HfTa2Nb2C5 [R-3m], under biaxial strain of -1.5% in the (0001) plane; PBE; volume: 11.2 Å³ per atom
Cd3Zn3S4Se2 [P3m1], under biaxial strain of -1% in the (0001) plane; PBE; hole mass (harmonic mean over directions): 0.395 m_e; energy relative to the unstrained cell: 1.827 meV/atom; mean in-plane stress, positive in tension: -1.029 GPa
CoNi4Si10 [I4/m]; r2SCAN; lattice constant a: 8.453 Å; lattice constant c: 5.359 Å; density: 4.984 g/cm³; mean distance to the nearest neighbour: 2.306 Å; shortest distance from Co to its first shell of neighbours: 2.303 Å; longest distance from Co to its first shell of neighbours: 2.303 Å
Pb2Si4C5Ge [P3m1]; LDA; density of states within about 0.4 eV of the Fermi level: 0.148 states/eV per atom
SnSe, sheet; PBE; ionization energy: 4.33 eV
TaNbCo4 [P-6m2], +2% biaxial strain in the (0001) plane, other dimensions held; PBEsol (remark: doubtful); magnetic moment: 0.31 μB per atom
Li3Mn2Zn3 [P4mm]; LDA; density of states within about 0.2 eV of the Fermi level: 0.745 states/eV per atom; spin polarisation near the Fermi level: -47.70 %; largest spin moment on one atom: 3.585 μB
TiNiGe [Pnma]; PBE; calculated band gap: 0.00 eV
ordered In0.25Ga0.25Al0.5P0.25As0.75 [Amm2]; GFN1-xTB (tight binding); volume: 22.9 Å³ per atom
Ti2IrCu [P4/mmm]; PBEsol; volume: 14.2 Å³ per atom
Mg2MnGaAl2 [C2/m]; PBE; magnetic moment: 0.00 μB per atom
KLaTiO4 [P4/nmm], at 7.5 GPa; TPSS; volume: 13.5 Å³ per atom; vs measured: KLaTiO4 (P4/nmm) at ambient pressure: volume = 14.20 Å³/atom (298 K, diffraction)
Ta3NbN4O4 [Cm], -2% biaxial strain in the (100) plane; r2SCAN; lattice constant a: 13.26 Å; lattice constant b: 3.785 Å; lattice constant c: 6.606 Å; density: 7.885 g/cm³; mean distance to the nearest neighbour: 1.934 Å; shortest distance from Nb to its first shell of neighbours: 1.902 Å
rhombohedral Bi2Se3; PBE+D3(BJ) (remark: without LO-TO splitting); highest zone-center phonon: 178 cm⁻¹; vs measured: highest zone-centre phonon = 178 cm⁻¹ (at 4 K, by Raman scattering, on a single crystal)
PbSnO2Te [I4mm]; PBEsol; formation energy: -0.90 eV per atom
ordered Cs0.5Li0.5TaO3 [Pmm2]; PBEsol (remark: doubtful); electron effective mass: 0.61 electron masses
PrMn2Ge2C [P4/mmm]; MACE-MPA-0 (machine-learned potential); formation energy: -0.39 eV per atom
Fe3RuPtNi [P3m1]; MACE-MPA-0 (machine-learned potential) (remark: not the ground state; without LO-TO splitting); highest zone-center phonon: 224 cm⁻¹
ordered Zr0.75Hf0.25O2 [Amm2], under biaxial strain of +1.5% in the (001) plane; PBEsol; longest distance from O to its first shell of neighbours: 2.093 Å; strain normal to the (001) plane: -0.589 %
vacancy-ordered double perovskite Cs2PtCl6, under biaxial strain of +1.5% in the (001) plane; PBEsol; energy relative to the unstrained cell: 0.569 meV/atom; mean in-plane stress, positive in tension: 0.277 GPa
GaAl2N3 [Immm], uniaxial [100] strain of -0.8%; r2SCAN; hole mass (harmonic mean over directions): 0.716 m_e
ordered MoS0.5Se0.5Te [P3m1]; PBE+D3(BJ); calculated smallest direct gap: 0.401 eV
B5N2As3 [Imm2]; PBEsol (remark: doubtful: the gap is so narrow that the bands may be crossed or inverted); calculated smallest direct gap: 0.056 eV
TiWAl2Co2 [Pm]; r²SCAN+rVV10; density of states within about 0.4 eV of the Fermi level: 0.990 states/eV per atom
ordered Zr0.75Ti0.25O2 [Amm2], uniaxial [100] strain of -1.5%; SevenNet-l3i5 (machine-learned potential); energy relative to the unstrained cell: 0.962 meV/atom; uniaxial stress, positive in tension: -1.806 GPa
VFe [Pm-3m], -0.5% biaxial strain in the (001) plane; LDA; density of states within about 0.2 eV of the Fermi level: 1.507 states/eV per atom; mean Fermi velocity: 2.575 10⁵ m/s; spin polarisation near the Fermi level: 57.94 %; largest spin moment on one atom: 0.731 μB; vs measured: unstrained VFe (CsCl type, ordered, Pm-3m): ordered moment = 1.14 μB (for Fe, approximate, derived from sublattice moments of 80% ordered sample)
RhCo3Si4 [R3]; MACE-MPA-0 (machine-learned potential); lowest optical phonon at the zone centre (negative if imaginary): 137.7 cm⁻¹
TiAl2 [I4/mmm]; LDA; volume: 15.3 Å³ per atom; vs measured: TiAl2 (Cmmm): volume = 16.09 Å³/atom (diffraction)
NaLiMn3O6 [C2], +3% [100] uniaxial strain, lateral dimensions fixed; CHGNet 0.3.0 (machine-learned potential); energy relative to the unstrained cell: 4.417 meV/atom; uniaxial stress, positive in tension: 4.120 GPa
ordered WSe1.5Te0.5, nanosheet, in-plane uniaxial ε = -3%, ⊥ shortest lattice translation; PBEsol; transverse strain in the plane: 0.569 %
RuCo2NiSi8 [C2/m], 3 GPa; PBE; lattice constant a: 12.78 Å; lattice constant b: 3.799 Å; lattice constant c: 6.650 Å; density: 5.240 g/cm³; mean distance to the nearest neighbour: 2.312 Å; shortest distance from Ni to its first shell of neighbours: 2.325 Å
zincblende AgBr; PBEsol; volume: 28.9 Å³ per atom; vs measured: AgBr (Fm-3m): volume = 24.04 Å³/atom (diffraction)